CaSiSeO6 in P312 by PBEsol+U => theoretical energy band gap 3.0 eV
cadmium(II) sulfide (CdS) in R3m, ε_[1-100] = +3%, uniaxial by TASK => theoretical energy band gap 2.6 eV; vs experiment: unstrained CdS (P63mc): band gap = 2.45 eV (298 K)
RuCo2GeSi2 in Amm2 by DFT (PBEsol) => theoretical energy band gap 0.0 eV
Pb3MgSe4 in I4/mmm by HSE06 hybrid DFT => theoretical energy band gap 0.8 eV
AgCu2In5 in Cm, biaxially strained by -0.8% in the (001) plane by HSE12 => theoretical energy band gap 0.0 eV
Fe3AlSiGe in P4mm by DFT (PBEsol) => theoretical energy band gap 0.0 eV
MnBAsO in Pmc2_1 by DFT-LDA => theoretical energy band gap 0.0 eV
MnFeGe2 in P4/mmm, P4/mmm configuration, 33% heteroatomic pairs by BEEF-vdW => theoretical energy band gap 0.0 eV
Sn2AlTaO6 in R-3 by HSE06 hybrid DFT => theoretical energy band gap 2.6 eV
RuCo2Ni2Si10 in R3m, -1.2% biaxial strain in the (0001) plane by HISS => theoretical energy band gap 0.0 eV
Pt2Al3 in P-3m1 by PBEsol+SOC => theoretical energy band gap 0.0 eV
wurtzite cadmium telluride in P6_3mc by B3PW91 => theoretical energy band gap 1.8 eV; vs experiment: CdTe (wurtzite, P63mc): band gap = 1.53 eV (nanostructure, micro-photoluminescence)
alpha-tantalum metal, [001]–[110] shear strain: +2.25% by BEEF-vdW => theoretical energy band gap 0.0 eV; vs experiment: unstrained Ta (Im-3m): band gap = 0 eV (a metal, no gap)
Si3GeC4 in Amm2 by vdW-DF3-opt2 => theoretical energy band gap 2.0 eV
Ti2N2S in Cmc2_1, ε_[001] = -2%, uniaxial by evGW0@PBEsol (remark: doubtful: the step to a band edge, which was taken from another method's bands, may not hold here) => theoretical energy band gap 3.0 eV
Lu4Sc2IrO12 in P1 by HSE12s => theoretical energy band gap 2.3 eV